Simulation summary

## VS<sub>2</sub> (P4<sub>2</sub>/mnm)
r2SCAN results
remark: doubtful: it includes the strain energy of another functional's geometry
energy of formation: -0.9 eV/atom

## HfWO<sub>5</sub> (Pm)
PBEsol results
volume: 13 Å³/atom

## GaAlNSb (P3m1)
PET-MAD-S 1.6 (machine-learned potential) results
remark: doubtful: the cell is unstable against strain in DFT
shear modulus (Hill average): 21.65 GPa
Young's modulus (Hill average): 58.55 GPa
elastic constant C11: 158.6 GPa
elastic constant C12: 75.84 GPa
elastic constant C13: 6.17 GPa
elastic constant C33: 124.0 GPa

## SrPbZrTiO6 (F-43m), +1.2% biaxial strain in the (001) plane
PBE results
remark: doubtful
hole mass (harmonic mean over directions): 1.524 m_e

## MoWO<sub>6</sub> (P4mm), under uniaxial strain of -2.4% in the [110] direction
PET-OMat-S (machine-learned potential) results
volume: 14 Å³/atom

## CrNbO<sub>4</sub> (Cmmm), using the TiNbO<sub>4</sub> cell parameters
PBE results
calculated band gap: 0.0 eV
expt.: unstrained CrNbO4 (alloy, P42/mnm): band gap 2.39 eV (UV-vis diffuse reflectance)

## MnNi (Amm2), +3% uniaxial strain along [010], other dimensions held
PBEsol results
net moment: 0.0 μB/atom

## SiSn (R3m), -2% isotropic strain within the (0001) plane
PBE results
volume: 27 Å³/atom

## Sn2CO2 (I-4m2)
rSCAN results
calculated band gap: 0.6 eV

## TaWTe<sub>4</sub> (P-6m2)
PET-OMat-S (machine-learned potential) results
remark: doubtful: it includes the strain energy of another functional's geometry
energy of formation: -0.2 eV/atom

## NiCuAl2 (P-6m2)
PBE results
resistivity times mean free path, ρλ (along c): 9.972 10⁻¹⁶ Ω m²

## In<sub>2</sub>TeS (R-3m)
PET-MAD-S 1.6 (machine-learned potential) results
volume: 26 Å³/atom